Simulation summary

The (100) surface of HfNi$_{2}$Si$_{2}$ (I4/mmm, no. 139) (3.7 Å thick) was studied in DFT-PBE, where its workfunction equals 4.24 eV.
A neutral Na vacancy in NaNO2 (Imm2) (32-atom cell) was studied in PBE+D3(BJ), where its computed largest gap near E$_{F}$ equals 1.593 eV and its computed ε(lowest unoccupied) − ε(highest occupied) equals 0.050 eV. Measurements on undoped NaNO2 (Imm2) find an optical gap of 3.14 eV (293 K).
CsPbBr$_{2}$Cl (P4/mmm, no. 123) was studied in DFT (LDA), where its direction-averaged hole mass m$_{h}$ (harmonic mean) equals 0.118 mₑ, its Hill shear modulus equals 9.75 GPa, its Hill Young's modulus E$_{H}$ equals 26.10 GPa, its maximum zone-centre vibrational frequency of the computational cell equals 152.6 cm⁻¹, its Voigt-Reuss-Hill Poisson ratio ν$_{VRH}$ equals 0.338 and its polycrystalline longitudinal elastic wave velocity v$_{l}$ equals 2.882 km s⁻¹.
A C-on-N substitution in W$_{2}$AlN (P6$_{3}$/mmc, no. 194) (1 of 8 replaced) was studied in DFT-PBE, where its density of states within about 0.4 eV of the Fermi energy equals 0.580 states/eV per atom.
S substituting for I in a sheet of CdI2 (under +1% of biaxial strain in its plane, 12.5% S) was studied in PW91, where its total spin magnetic moment of the cell equals 1 μ_B and its largest single-site spin moment (m$_{max}$) equals 0.442 μ_B.
Within DFT-PBE, the (100) surface of TiWO$_{5}$ (Pmn2$_{1}$, no. 31) (7.6 Å thick) is found to have an electron affinity (EA) of 4.64 eV.
3C-SiC was studied in DFT-PBEsol, where its volume equals 10.4 Å3/atom. When it is measured, the volume is 10.35 Å³/atom (diffraction).
Within DFT-PBEsol, orthorhombic LuCrO$_{3}$ (remark: not the ground state) is found to have a unit-cell parameter a of 5.494 Å, a lattice parameter b of 7.426 Å, a unit-cell parameter c of 5.123 Å, a volumetric mass density of 8.738 g/cm^3, a mean distance to the closest neighbouring atom of 2.010 Å and a shortest interatomic distance of 1.968 Å. In experiments on LuCrO3 (Pnma), a = 5.502, b = 7.481, c = 5.179 Å (orthorhombic perovskite (GdFeO3 type), 295 K, Pnma setting, neutron powder diffraction, on the paper's own axes).
Within DFT-PBE, a neutral Sb-on-Au antisite in K4AgAuSb2 (C2/m) (32-atom cell) (remark: doubtful: the moment doesn't fit the electron count, so bands are partly filled on this k-mesh) is found to have a total spin magnetic moment of the cell of 0.500 μ_B and a largest single-site spin moment (m$_{max}$) of 0.074 μ_B.
The (001) surface of PbWS4 (I41/a) (11.6 Å film) was studied in DFT-PBEsol, where its ionization potential equals 6.08 eV.
Within HSE06@PBE, the (10-10) surface of MgZnSe2 (P63mc) (3.6 Å film) is found to have an ionization potential of 6.65 eV.
Within DFT-PBEsol, the (11$\bar{2}$0) surface of 2H-GaAs (10.0 Å thick) is found to have a computed band-gap energy of 1.19 eV. In experiments on GaAs (phase not stated), the band gap is 1.43 eV (low-temperature grown).